Formula & Space group & System & measured & Functional & Remark & Result \\
\hline
cubic AlP & - & at 3 GPa & AlP (zincblende, F-43m) at ambient pressure: thermal conductivity 90 W/(m K) (298 K) & PET-MAD-S 1.6 (machine-learned potential) & - & mean lattice thermal conductivity at 300 K 127.2 W/(m K); mean lattice thermal conductivity at 300 K with a single isotope of each element 127.2 W/(m K) \\
Ru2GeSi & P4/mmm & - & - & r²SCAN & - & phonon-limited resistivity at 300 K 5 μΩ cm \\
antifluorite Na2Te & - & at 2 GPa & - & r²SCAN+D3(BJ) & doubtful & hole mass (harmonic mean over directions) 0.707 m_e \\
tetragonal PbTiO3 & P4mm & -1% biaxial strain in the (001) plane & unstrained PbTiO3 (P4mm): Young's modulus 81 GPa (298 K), C12 101 GPa (Brillouin scattering), C13 99 GPa (single crystal, Brillouin scattering); unstrained PbTiO3 (tetragonal, P4mm): C11 237 GPa & GGA-PBEsol & - & shear modulus (Hill average) 38.79 GPa; Young's modulus (Hill average) 97.95 GPa; elastic constant C11 230.1 GPa; elastic constant C12 104.6 GPa; elastic constant C13 70.70 GPa \\
TiMoN2 & P-6m2 & on the lattice of HfMoN2 & - & r²SCAN & - & resistivity times mean free path, ρλ (in the basal plane) 11.38 10⁻¹⁶ Ω m²; resistivity times mean free path, ρλ (along c) 15.05 10⁻¹⁶ Ω m² \\
WNb3 & P4/mmm & - & - & MACE-MPA-0 (machine-learned potential) & - & energy of formation 0.0 eV/atom \\
ordered Mg0.5Zn0.5O & P-6m2 & -2% biaxial strain in the (0001) plane & Mg0.5Zn0.5O (alloy, P63mc): band gap 4.5 eV (film) & GGA-PBEsol & - & calculated smallest direct gap 1.923 eV \\
α-alane (AlH3) & - & at 6 GPa & AlH3 (Pnnm) at ambient pressure: volume 9.52 Å³/atom (293 K, diffraction) & GGA-PBE & - & volume 7 Å³/atom \\
B3 BeS & - & at 6 GPa & - & WC & - & mean electron mass 0.35 m_e \\
AgCuAl2 & P-6m2 & - & - & EAM (force field) & doubtful: it relaxed to a cell whose proportions differ from the given one's by over 8% & elastic constant C44 21.32 GPa; Poisson's ratio (Hill average) 0.371; longitudinal speed of sound in a polycrystal 4.867 km/s; transverse speed of sound in a polycrystal 2.205 km/s; elastic Debye temperature 296.1 K \\
hcp Li & P63/mmc & - & density 0.544 g/cm³ (hcp, 78 K, X-ray diffraction), a = 3.111 Å (β (A3, hcp), below 78 K) & GGA-PBEsol & - & density 0.571 g/cm³; mean distance to the nearest neighbour 3.054 Å; lattice constant a 3.058 Å; lattice constant c 4.984 Å; mean distance from the Li site to its 12 nearest neighbours 3.056 Å \\
MgMoN2 & P63/mmc & at 12 GPa & MgMoN2 (P63/mmc) at ambient pressure: a = 2.924 Å (powder XRD) & GGA-PBEsol & - & lattice constant a 2.862 Å; lattice constant c 10.34 Å; density 6.715 g/cm³; mean distance to the nearest neighbour 2.092 Å; shortest distance from Mg to its first shell of neighbours 2.108 Å; longest distance from Mg to its first shell of neighbours 2.108 Å \\
fluorite-type CoSi2 & Fm-3m & +1.5% uniaxial strain along [001] & - & PBE+rVV10L & - & calculated band gap 0.0 eV \\
ordered Zn0.5Hg0.5Se & P-4m2 & - & - & PET-OMAD-S (machine-learned potential) & - & transverse speed of sound in a polycrystal 1.726 km/s; elastic Debye temperature 196.3 K \\
YSeF & R-3m & - & - & PBE0@PBE & - & calculated band gap 4.5 eV \\
TaNb2N3 & P-62m & - & - & GGA-PBEsol & - & volume 11 Å³/atom \\
L12 TiIr3 & - & - & - & LDA & - & bulk modulus 346 GPa \\
ordered YSc0.5Al0.5N2 & R-3m & - & - & PET-OMAD-S (machine-learned potential) & - & elastic constant C44 112.9 GPa; Poisson's ratio (Hill average) 0.256; longitudinal speed of sound in a polycrystal 7.851 km/s; transverse speed of sound in a polycrystal 4.494 km/s; elastic Debye temperature 649.9 K \\
LuBi2O4I & P4/mmm & - & - & PET-OMAD-S (machine-learned potential) & - & shear modulus (Hill average) 40.77 GPa; Young's modulus (Hill average) 100.7 GPa; elastic constant C11 175.8 GPa; elastic constant C12 78.40 GPa; elastic constant C13 34.43 GPa; elastic constant C33 51.71 GPa \\
NiCuAl2 & P4/mmm & - & - & r²SCAN & - & volume 12 Å³/atom \\
RbYS2 & R-3m & - & - & GGA-PBEsol & - & calculated smallest direct gap 2.831 eV \\
TaMoN & P3m1 & - & - & r²SCAN & - & calculated band gap 0.0 eV \\
hcp Lu & - & - & resistivity 58.2 μΩ cm (hcp, 298 K) & r²SCAN & - & phonon-limited resistivity at 300 K 51 μΩ cm \\
gamma-CuTi-type ZrAg & - & - & - & LDA & - & density of states within about 0.2 eV of the Fermi level 0.540 states/eV per atom; mean Fermi velocity 5.173 10⁵ m/s \\